According to r2SCAN, Th2PaIr3Pd2 (Cmcm) has an enthalpy of formation of -0.97 eV per atom. Measurements on SrCO3 (Pnma) find a volume of 12.76 Å³/atom (diffraction). According to r2SCAN, SrCO3 (P41212) has an average volume per atom of 12.9 Å3/atom.